Simulation summary

We ran MACE-MPA-0+D3(BJ) (machine-learned potential) on Ag₂GaInO₄ (P3̄m1) and found that its lowest optical phonon frequency at Γ (imaginary shown as negative) is 34.59 cm-1.
When Mg2CdZnTe4 (P-4m2) (at 6 GPa) is calculated with DFT-PBEsol (remark: doubtful: two programs disagree under PBEsol), the Δn (ne − no) is -0.037.
When F₂LaLuS₂ (C2/m) is calculated with r2SCAN-L, the atomic volume is 17.7 Å³/atom.
We ran DFT-PBEsol on Rb2In2PbSn (P4mm) (remark: doubtful) and found that its DOS within ~0.2 eV of EF is 0.200 states/eV per atom.
When AgH₆IrKNa (F4̄3m) is calculated with DD-RSH-CAM, the calculated band-gap energy is 5.41 eV.
When wolframite-type nickel molybdate (P2/c) (-3% (001) biaxial strain) is calculated with MACE-MPA-0+D3(BJ) (machine-learned potential) (remark: not the ground state), the strain energy is 18.39 meV atom⁻¹ and the mean biaxial stress (tension positive) is -9.505 GPa.
We ran DFT-PBEsol on O₆SeSrZr (P312) (in the SrZrTeO₆ lattice) and found that its lowest optical phonon frequency at Γ (imaginary shown as negative) is 92.75 cm-1, its one-third of the trace of the high-frequency dielectric tensor is 3.963, its n_avg (long-wavelength limit, mean over directions) is 1.991 and its Δn (ne − no) is -0.348.
When CuIr₂Rh₂ (Cm) (pressurized to 20 GPa) is calculated with DFT-r2SCAN, the lowest optical phonon frequency at Γ (imaginary shown as negative) is 159.8 cm-1.
When SrPt5 (P6/mmm) is calculated with HSEsol, the atomic volume is 18.1 Å³/atom. Experiment gives it a volume of 18.35 Å³/atom (diffraction).
When Ca₂NaOP (P4/mmm) is calculated with DFT-PBEsol, the Debye characteristic temperature from elastic data is 538.3 K.
When Na3Hg2In3Te8 (P-4) is calculated with r2SCAN+rVV10+SOC, the calculated band-gap energy is 0.66 eV.
We ran r2SCAN+D3(BJ) on zincblende magnesium selenide (+3% (001) biaxial strain) and found that its atomic volume is 26.2 Å³/atom.
We ran DFT (LDA) on B₂InO₆Sr (R3̄) and found that its DOS within ~0.2 eV of EF is 0.544 states/eV per atom.
When Ag₂Cs₂HgSe₄Zn (C222) is calculated with HSE03+SOC, the hole eff. mass (directional harmonic avg.) is 0.495 m_0 and the frequency of the highest optical mode at Γ in the computed cell is 165.2 cm-1.
When ReSTe (P6̄m2) is calculated with r2SCAN+rVV10, the DOS within ~0.2 eV of EF is 0.800 states/eV per atom, the G_Hill is 16.24 GPa, the Hill-averaged Young's modulus is 43.57 GPa, the elastic stiffness coefficient c11 is 90.45 GPa, the elastic stiffness coefficient c12 is 66.61 GPa and the elastic stiffness coefficient c13 is 22.39 GPa.
We ran DFT-r2SCAN on TaRh2Zn (I4/mmm) and found that its DOS within ~0.2 eV of EF is 0.292 states/eV per atom and its mean magnitude of the group velocity on the Fermi surface is 6.725 10⁵ m/s.
When Ge₆HfTaTi (P2) is calculated with DFT (LDA), the DOS within ~0.2 eV of EF is 0.312 states/eV per atom.
We ran SevenNet-l3i5 (machine-learned potential) on Hf₃Mg₃NiPd₅ (Cmm2) and found that its transverse sound velocity vt of the polycrystalline aggregate is 1.502 km/s and its Debye characteristic temperature from elastic data is 193.4 K.
When AgCuFr₂S₄Ti (C222) (ε_[010] = -1%, uniaxial) is calculated with DFT-r2SCAN, the calculated minimum direct energy gap is 2.266 eV.
We ran DFT-HSE06 on Bi₄CsKMg₄Rb₂ (I4mm) (in the CsKRb₂Mg₄Sb₄ lattice) and found that its calculated band-gap energy is 1.04 eV.
When In₂La (Imma) is calculated with DFT-PBEsol, the calculated band-gap energy is 0.00 eV.
We ran AM05 on Ga (P-1) and found that its DOS within ~0.4 eV of EF is 0.366 states/eV per atom.
When CdInPt₂ (Pmm2) is calculated with DFT-PBEsol (remark: without LO-TO splitting), the highest phonon wavenumber at q = 0 (without LO–TO splitting) is 177 cm-1.
When Lu₂O₆ScSn₃ (C2/m) is calculated with DFT-HSE06, the enthalpy of formation is -2.47 eV atom⁻¹.
We ran DFT-PBEsol on Be₂Cd₂S₃Se (R3m) (uniaxially strained by -1.5% along [11̄00], zero transverse strain) and found that its static dielectric constant ε0 is 9.2.
We ran DFT-r2SCAN on Ca₄MgO₅ (I4/m) and found that its hole eff. mass (directional harmonic avg.) is 0.903 m_0.
We ran PET-MAD-S 1.6 (machine-learned potential) on LaMg₄Y (F4̄3m) (-1.5% (110) biaxial strain) (remark: without LO-TO splitting) and found that its highest phonon wavenumber at q = 0 (without LO–TO splitting) is 328 cm-1.
We ran DFT-PBEsol on Mg₃Si₂Sr₃Zn (P6̄2m) (in the Sr₃ZnAl₃Si₂ lattice) and found that its calculated band-gap energy is 0.00 eV.
We ran DFT-r2SCAN on LiN₂Ta (I4̄2d) and found that its lattice thermal conductivity at 300 K, averaged over x, y and z is 14.62 W m-1 K-1, its 300 K lattice thermal conductivity (LTC) transverse to the c axis is 11.43 W m-1 K-1, its lattice thermal conductivity in the c direction at 300 K is 21.01 W m-1 K-1 and its isotopically pure lattice thermal conductivity κ_pure at 300 K, averaged over x, y and z is 14.67 W m-1 K-1.
We ran DFT-PBEsol on CsCuTe (P6₃/mmc) and found that its lowest optical phonon frequency at Γ (imaginary shown as negative) is 31.19 cm-1.
When Co₂InMn (Fm3̄m) is calculated with DFT-r2SCAN (remark: doubtful: the cells may be in different spin or electronic states, so their differences needn't come from the stated change), the theoretical density is 8.851 g/cm³, the mean distance to the closest neighbouring atom is 2.597 Å, the unit-cell parameter a is 5.998 Å and the ⟨dNN⟩ (In site, 8-fold coordination) is 2.597 Å.
When Na₂SSe₃SiSr (Cm) is calculated with DFT-PBEsol, the lowest optical phonon frequency at Γ (imaginary shown as negative) is 66.76 cm-1.